1. Mg3Cd3SeTe5 in P3m1, #156: PET-MAD-S 1.6 (machine-learned potential) ΔH_f -0.86 eV/atom
2. ordered Ta0.5Nb0.5As0.5P0.5 in Imm2, #44, biaxial ε_∥ = -0.8%, (100) plane: PET-MAD-S 1.6 (machine-learned potential) energy relative to the unstrained structure 1.992 meV/atom, mean in-plane normal stress in the tension-positive convention -2.358 GPa
3. InAg7O4 in R-3m, #166: MACE-MPA-0 (machine-learned potential) (remark: doubtful: it relaxed to a cell whose proportions differ from the given one's by over 8%) bulk modulus B_0 37 GPa
4. zinc-blende Si0.5Ge0.5, biaxial ε_∥ = +0.8%, (001) plane: Tersoff (force field) mean atomic volume 21.5 Å^3/atom
5. cubic cesium silver indium bromide: HSE06 calculated E_g 1.34 eV [lab value: optical gap 2.36 eV (powder, diffuse reflectance)]
6. ordered Mg0.5Zn0.5S0.75Se0.25 in P3m1, #156: PBEsol ρ 3.395 g/cc, mean nearest-neighbour (NN) spacing 2.374 Å, unit-cell parameter a 3.939 Å, c 12.90 Å, avg. NN distance at the Mg site (4 neighbors) 2.445 Å
7. Co3PO7 in R3m, on the lattice of Fe3PO7: PBE (remark: doubtful) near-Fermi-level density of states (DOS, window half-width ≈ 0.4 eV) 0.865 states/eV per atom, spin polarisation of the electronic states near the Fermi level -29.36 %, largest single-site spin moment (m_max) 2.637 Bohr magnetons
8. Ge2CSe6 in C222, #21, at 3 GPa: PBE largest C–ligand distance in the first coordination shell 1.992 Å, volume change -8.132 %
9. NiAu in R-3m, #166: PBE unit-cell parameter a 2.810 Å, c 12.87 Å, ρ 14.48 g/cc, mean nearest-neighbour (NN) spacing 2.689 Å, shortest center-to-vertex distance in the Ni coordination polyhedron 2.689 Å, largest Ni–ligand distance in the first coordination shell 2.810 Å
10. ordered NiGe0.5Si0.5 in Pmc21, #26, applied [010]–[001] shear of +4.5%: LAK near-Fermi-level density of states (DOS, window half-width ≈ 0.2 eV) 0.286 states/eV per atom
11. ScPb2TaO6 in Amm2, +2.4% biaxial strain in the (010) plane: HSE06 calculated E_g 3.95 eV
12. barium calcium tungstate (Ba2CaWO6) in Fm-3m, #225, biaxial ε_∥ = +1.6%, (001) plane: PBEsol mean atomic volume 15.1 Å^3/atom [lab value: unstrained Ba2CaWO6 (I4/m): volume 14.76 Å³/atom (diffraction)]
13. ordered In0.5Ga0.5S0.25Se0.75 in P3m1, #156: LDA (remark: doubtful: it includes the strain energy of another functional's geometry) ΔH_f -0.52 eV/atom
14. Sr3Ru2SnO9 in P4/mmm, #123, biaxial ε_∥ = -2%, (110) plane: PBE total magnetic moment per atom 0.27 μB per atom
15. Ge2PdNiSi4 in Pm, #6: PBE ΔH_f -0.07 eV/atom
16. InGaSbBi in R3m, #160, biaxial ε_∥ = +3%, (10-10) plane: rSCAN near-Fermi-level density of states (DOS, window half-width ≈ 0.2 eV) 0.088 states/eV per atom
17. ordered Mg0.2Cd0.8Te in Imm2, #44: LDA calculated E_g^dir 0.700 eV
18. Ta2WN3 in R32: SevenNet-l3i5 (machine-learned potential) G_H 145.8 GPa, VRH Young's modulus 378.4 GPa, c11 472.8 GPa, c12 232.5 GPa, c13 158.3 GPa, c33 790.1 GPa
19. manganese titanate-II, at 2 GPa: PBEsol total magnetic moment per atom 0.00 μB per atom
20. ordered Fe2Sb0.5P0.5 in P4mm, #99: PBE ΔH_f -0.06 eV/atom
21. Pb3ZrNb2O9 in P4mm, #99: AM05 near-Fermi-level density of states (DOS, window half-width ≈ 0.4 eV) 0.285 states/eV per atom
22. TiCoSi in P-62m: PET-OMat-S (machine-learned potential) mean atomic volume 13.0 Å^3/atom
23. HfN in P63/mmc: PBE frequency of the lowest Γ-point optical mode (negative values denote imaginary frequencies) 135.1 cm^-1
24. Rb3K2Mn3O6 in I-42d, #122: r2SCAN total magnetic moment per atom 1.00 μB per atom